GaCrSe₃ (space group Pnma) was studied in r²SCAN, where its mean atomic volume equals 24 Å³/atom. Measurements on it find a volume of 23.41 Å³/atom (diffraction).
Within r²SCAN, Hf₂NiAsP (space group P6₃/mmc) is found to have a mean atomic volume of 16 Å³/atom.
Within r2SCAN+rVV10, Y5S7 (space group C2/m) is found to have a mean atomic volume of 23 Å³/atom.
Within r2SCAN+rVV10, FeSi₈As₇S₈ (space group P1) is found to have a mean atomic volume of 22 Å³/atom.